crystal	symmetry	measured	functional	volume per atom [Å³/atom]
Mg8NiAu2	C2/m	-	r²SCAN	18.9
ScTiIr	Pnma	-	r²SCAN	18.1
U2CmO6	Cc	-	r2SCAN+U	13.6
Li4CeY3S8	R-3m	-	r²SCAN	21.0
tr6-CaSi2	-	CaSi2 (P-3m1): volume 22.25 Å³/atom (diffraction)	r²SCAN	21.9
Sb2O2S	P2_1/m	-	r2SCAN+rVV10	21.2
Ba2V3F10	C2/m	-	r2SCAN+U	14.2
Na5HgS3	C2/c	-	r²SCAN	23.6